DFT results

Calculations on Y₂Te₃ [Fddd] with HSE06 yield an atomic volume of 35.2 Å³/atom.
Calculations on PtSi [C2/m] with GGA-PBEsol yield an atomic volume of 16.0 Å³/atom. Measurements on PtSi (Pnma) find a volume of 14.95 Å³/atom (diffraction).
With GGA-PBEsol, we obtain for Ca5As8 [C2/m] an atomic volume of 24.7 Å³/atom.
With TPSS, we obtain for MgBe3Se3Te [Pmm2] an atomic volume of 20.9 Å³/atom.